DFT results

A Sn substitutional on As (Sn(As)) (site 2 of 6) in In₆GaPAs₆ (Cm) (1 in 18) was studied in DFT (LDA) (remark: doubtful), where its net spin magnetic moment per cell equals 0.001 μ_B and its largest on-site spin moment equals 0.000 μ_B.

Zr substituting for Cd in CdSe (Fm-3m) (1 in 27) was studied in DFT-r2SCAN, where its calculated ε(lowest unoccupied) − ε(highest occupied) equals 0.000 eV.

Within r²SCAN+SOC, LaIr₂GeSi (I4mm) is found to have a density of states within about 0.2 eV of the Fermi energy of 0.327 states/eV per atom.

Within SevenNet-0 (machine-learned potential), Sr₂ScO₃F (P4/nmm) is found to have a cell volume per atom of 16 Å³ per atom.

Within DFT-r2SCAN, a neutral missing Cl atom (V(Cl)) in K₂SCl₆ (Fm-3m) (36-atom cell) is found to have a net spin magnetic moment per cell of 0.999 μ_B and a largest on-site spin moment of 0.365 μ_B.

The (001) surface plane of LiCdBO₃ (P-1) (16.5 Å film) was studied in r²SCAN+D4, where its ionisation energy equals 6.2 eV.

The (10-10) surface of NiPo (P63/mmc) (7.2 Å film) was studied in DFT (LDA) (remark: doubtful), where its density of states within about 0.2 eV of the Fermi energy equals 0.719 states/eV per atom.

Within DFT-HSE06, a (001) film of Hf2CoNi6 (about 12 Å thick (on the ordered crystal's own axes)) is found to have a calculated bandgap of 0.0 eV.

Within PBEsol+DMFT, chi-WCo₃ is found to have a largest paramagnetic-state d-shell local moment at long times of 0.232 μ_B and a maximum equal-time d-shell moment of 1.463 μ_B.

Within r²SCAN+rVV10, a Ni substitutional on Bi (Ni(Bi)) (site 2 of 2) in GeBi₄Te₇ (P-3m1) (1 in 12) (remark: doubtful: the moment doesn't fit the electron count, so bands are partly filled on this k-mesh) is found to have a net spin magnetic moment per cell of 1.128 μ_B and a largest on-site spin moment of 1.018 μ_B.

A neutral Ta vacancy (site 4 of 5) in Hf2Ta5MoC6 (P1) (28-atom cell, from the pure elements) was studied in DFT-r2SCAN, where its formation energy equals 5.1 eV.

HfZr5S2Se10 (P1) was studied in HSE06+D3, where its calculated bandgap equals 1.1 eV.

Within DFT-PBEsol, the (100) surface of CsThS2F (P21/m) (7.9 Å film) is found to have an electron affinity χ of 2.2 eV.

BaMg4In8 (C2/m) was studied in AM05, where its density of states within about 0.4 eV of the Fermi energy equals 0.407 states/eV per atom.

A Hg substitutional on Al (Hg(Al)) in D03-ordered Fe₃Al (1 in 8) was studied in PET-OMat-S (machine-learned potential), where its substitutional energy equals 2.5 eV.

Within DFT-r2SCAN, HfCoAl (P-62m) is found to have a density of states within about 0.2 eV of the Fermi energy of 0.693 states/eV per atom.

Within DFT-r2SCAN, a C substitutional on O (C(O)) (site 1 of 5) in CaGe₂O₅ (P-1) (1 in 20) is found to have a calculated widest band gap in the vicinity of the Fermi level of 2.128 eV and a calculated ε(lowest unoccupied) − ε(highest occupied) of 2.128 eV.

Within DFT-HSE06, 1T-TiS₂ is found to have a calculated widest band gap in the vicinity of the Fermi level of 0.608 eV and a calculated ε(lowest unoccupied) − ε(highest occupied) of 0.608 eV. When it is measured, the band gap is 0.3 eV (give or take 0.1, an indirect gap, at an unstated temperature, by angle-resolved photoemission, on a nearly stoichiometric sample).

Ir₃Si (I4/mcm) was studied in vdW-DF-cx, where its density of states within about 0.4 eV of the Fermi energy equals 0.617 states/eV per atom.

A neutral B-on-Ni antisite (B(Ni)) in ScIr₂NiB (P4/mmm) (30-atom cell, from the pure elements) was studied in r²SCAN+rVV10 (remark: doubtful: it includes the strain energy of another functional's geometry), where its formation energy equals 0.3 eV.

Within DFT-r2SCAN, RbTlTaSBr₅ (Imm2) is found to have a mixing energy relative to Tl₂TaSBr₅ and Rb₂TaSBr₅ in the I4mm structure of 1.028 meV atom⁻¹.

In substituting for Au in Ni4AuS8 (F-43m) (1 in 4) was studied in PBEsol+DMFT, where its largest paramagnetic-state d-shell local moment at long times equals 0.154 μ_B and its maximum equal-time d-shell moment equals 1.131 μ_B.

An In substitutional on Ge (In(Ge)) in Ni₉Ge₂As (P4/mmm) (1 in 8) was studied in DFT-HSE06 (remark: doubtful: the average over energy may be far from the value at the Fermi level itself, and can even change the other way), where its density of states within about 0.4 eV of the Fermi energy equals 0.323 states/eV per atom.

Ba₂SrCaSe₄ (P2/m) was studied in DFT-HSE06, where its calculated widest band gap in the vicinity of the Fermi level equals 2.792 eV and its calculated ε(lowest unoccupied) − ε(highest occupied) equals 2.792 eV.